Computed values

Compound; Space group; System; measured; Theory; Remark; Volume per atom [Å^3/atom]
cubic Sc₃MoN; Pm-3m; -; -; GGA-PBEsol; -; 16
W; Im-3m; -; volume = 15.85 Å³/atom (diffraction); GGA-PBEsol; -; 16
trigonal Cd₃SeTe₂; P3m1; -; -; PET-MAD-S 1.6 (machine-learned potential); -; 33
monoclinic ordered Mo₀.₂W₀.₈; C2/m; -; -; EAM (force field); -; 16
B2 CoFe; -; -; volume = 11.66 Å³/atom (diffraction); MEAM (force field); -; 12
orthorhombic Lu₂CoRu₅B₄; Cmmm; +1% isotropic strain within the (010) plane; -; AM05; -; 12
trigonal In₅GaN₆; P3m1; uniaxial strain ε = +0.5% along [0001]; -; LDA; -; 15
orthorhombic Al₃BN₂As₂; Pmm2; -; -; SevenNet-0 (machine-learned potential); doubtful: it relaxed to a cell whose proportions differ from the given one's by over 8%; 14
orthorhombic PdMnS₂; Pmm2; -; -; GGA-PBEsol; not the ground state; 18
hexagonal Na₆FeO₄; P6₃mc; -; -; PBE+U; -; 15
tetragonal lanthanum copper oxysulfide (LaCuOS); P4/nmm; -; volume = 17.00 Å³/atom (diffraction); r²SCAN; -; 17
Ba2BiTaO6; R-3; -2% biaxial strain in the (0001) plane; -; MACE-MPA-0 (machine-learned potential); -; 16
monoclinic ordered MoSe₁.₇₅Te₀.₂₅; Cm; uniaxial strain ε = -1% along [001]; -; PET-OMat-S+D3(BJ) (machine-learned potential); -; 20
trigonal IrRuNiAl₃; P3m1; -; -; MACE-MPA-0 (machine-learned potential); -; 13
monoclinic PbCd₆HgSe₈; Pm; +0.5% isotropic strain within the (001) plane; -; LDA; -; 29
rhombohedral perovskite potassium niobate; -; -; KNbO3 (P4mm): volume = 12.98 Å³/atom (diffraction); SevenNet-l3i5 (machine-learned potential); -; 14
monoclinic ordered Ga₁.₅Al₀.₅O₃; Cm; uniaxial strain ε = -1.5% along [001]; -; GGA-PBE; -; 11
monoclinic Nb₄Hf₂C₃; C2/m; -; -; PET-OMAD-S (machine-learned potential); -; 15
monoclinic ordered CdS₀.₅Se₀.₅; Cm; -; -; LDA; -; 26
Ni4SiPd3; Pm; no spin; -; GGA-PBEsol; -; 12
cubic NbMoRuAu; F-43m; 2 GPa; -; GGA-PBE; -; 16
4Hb-tantalum diselenide; P6₃/mmc; -; volume = 21.75 Å³/atom (diffraction); LDA; -; 20
monoclinic ordered Hf₀.₂₅Ti₀.₇₅N; C2/m; -; -; GGA-PBE; -; 10
trigonal BiSbTe; P3m1; -; -; GGA-PBEsol; -; 32
monoclinic H₄MgO₂Cl₂; C2/m; -; volume = 12.65 Å³/atom (298 K, diffraction); GGA-PBE; -; 14
rhombohedral ordered GeSe₀.₅Te₀.₅; R-3m; -; -; GGA-PBEsol; -; 24
spinel magnesium gallate; Fd-3m; 1.5 GPa; -; GGA-PBEsol; -; 10
orthorhombic Rb₂V₂Zn₅Sb₂; Cmcm; -; -; GGA-PBE; -; 27
monoclinic ordered Cd₀.₈₇₅Hg₀.₁₂₅S; Cm; -1% isotropic strain within the (010) plane; -; Stillinger-Weber (force field); -; 25
cubic strontium stannate; Pm-3m; -; SrSnO3 (Pnma): volume = 13.07 Å³/atom (diffraction); rigid-ion Morse (force field); -; 13
rhombohedral Ru₃NiSi₄; R3; -; -; GGA-PBEsol; -; 12
tetragonal silicon carbide (SiC); I-4m2; -; SiC (R3m): volume = 10.33 Å³/atom (diffraction); PET-OMat-S (machine-learned potential); -; 11